Calculated properties

Compound & Symmetry & Case & Method & Remark & Result & experimental value \\
\hline
CoTe & P6$_{3}$/mmc & Fe dopant on a Co site, 6.25% Fe doping & PBE & doubtful: the average over energy may be far from the value at the Fermi level itself, and can even change the other way & density of states within about 0.4 eV of the Fermi level 0.859 states/eV per atom & - \\
orthorhombic tridymite (SiO$_{2}$) & C222$_{1}$ & (110) surface, film 4.3 angstroms in thickness & PBEsol & - & surface energy 0.54 J/m² & SiO2 (phase not stated): mean surface energy 0.287 J/m² (surface free energy in vacuo) \\
InTe & P6$_{3}$/mmc & As dopant on a Te site, 1/16 substitution & r2SCAN+D3(BJ) & doubtful: the moment doesn't fit the electron count, so bands are partly filled on this k-mesh & net spin moment of the cell 0.556 μB; largest spin moment on one atom 0.052 μB & - \\
Hf$_{4}$C$_{3}$N & R$\bar{3}$m & Zr dopant on a Hf site (next to 6 C), -0.5% biaxial strain in the (0001) plane (cubic {111}), 25% Zr substitution & PBE & - & density of states within about 0.4 eV of the Fermi level 0.157 states/eV per atom & - \\
SnPb$_{2}$Br$_{2}$I$_{4}$ & P3m1 & S dopant on a Br site (next to 3 Pb), 1/8 substitution & PBE+D3(BJ) & - & substitution energy 2.25 eV & - \\
AlSc$_{3}$N$_{4}$ & Pmmm & biaxially strained by +0.75% in the (100) plane ({110} in cubic notation) & PBEsol & - & lattice constant a 3.084 Å; lattice constant b 4.450 Å; lattice constant c 6.210 Å & - \\
SnZrS$_{2}$Se$_{2}$ & Pm & atomically thin sheet, 1L & HSE06 & doubtful & work function 6.16 eV & - \\
Pt$_{2}$PBr & R3m & atomically thin sheet, 1L & PBE & doubtful & ionization potential 5.32 eV & - \\
Al$_{2}$Ga$_{2}$P$_{3}$As & R3m & neutral interstitial P, supercell of 32 atoms & PBEsol & - & theoretical widest gap near the Fermi level 0.251 eV; theoretical gap between filled and empty levels 0.000 eV & - \\
TiHfO$_{4}$(010) surface & P2$_{1}$2$_{1}$2 & film 10.1 angstroms in thickness & MACE-MPA-0 (machine-learned potential) & - & surface energy 1.01 J/m² & - \\
TiSiC2 & P63mc & - & RPBE & doubtful: it includes the strain energy of another functional's geometry & energy of formation -0.11 eV per atom & - \\
NiCuSrAs$_{2}$(100) surface & I$\bar{4}$m2 & film 4.1 angstroms in thickness & PBEsol & - & mean distance to the nearest neighbour 2.453 Å; distance between the film's outermost nuclei 3.090 Å; shortest distance between two atoms 2.321 Å & - \\
tetradymite-type Sb$_{2}$SeTe$_{2}$ & - & As dopant on a Te site, 1/14 substitution & PBE+D3(BJ) & doubtful & substitution energy 0.71 eV & - \\
KAlMo2O8 & P-3m1 & (10-10) surface, 9.7 Å film & PBE & - & surface energy 1.90 J/m² & - \\
In$_{4}$Sb$_{3}$P & P$\bar{4}$3m & - & PET-OMAD-S (machine-learned potential) & - & shear modulus (Hill average) 19.65 GPa; Young's modulus (Hill average) 51.77 GPa; highest zone-centre vibration of the computed cell 277.1 cm⁻¹; energy of mixing from InP and InSb in the F-43m structure 28.14 meV/atom; Poisson's ratio (Hill average) 0.317; Vickers hardness (empirical estimate) 2.967 GPa & - \\
CdCl2 & R-3m & sheet, 3 layers & PBE0@PBE & - & theoretical smallest direct gap 5.718 eV & bulk CdCl2 (R-3m): band gap 6.4 eV (single crystal, near-normal-incidence reflectance) \\